Computed values

DFT (LDA) predicts that RuPt (P4/mmm) ((001) plane strained biaxially by +1.6%, remaining dimensions unchanged) has an electronic DOS in a window of about ±0.2 eV centered on the Fermi energy of 1.371 states/eV per atom, an avg. Fermi velocity vF of 4.726 10⁵ m/s, an E(ε) − E(0) of 15.74 meV per atom and a mean in-plane stress σ∥ (positive = tensile) of 10.78 GPa. PET-OMAD-S (machine-learned potential) predicts that InCu₃O₂ (R3̄m) has a cell volume per atom of 15 Å3/atom. GFN1-xTB (tight binding) predicts that WMoS₄ (Cm) has a calculated band gap Eg of 1.4 eV. In the lab, WMoS4 (alloy, P63/mmc) shows a band gap of 1.4 eV (photoluminescence at ambient conditions). DFT-r2SCAN predicts that boron monophosphide (BP) (F4̄3m) (at the lattice parameters of BAs) has a total (electronic + ionic) dielectric constant of 9. Experimentally, unstrained BP (F-43m) has a static permittivity of 11.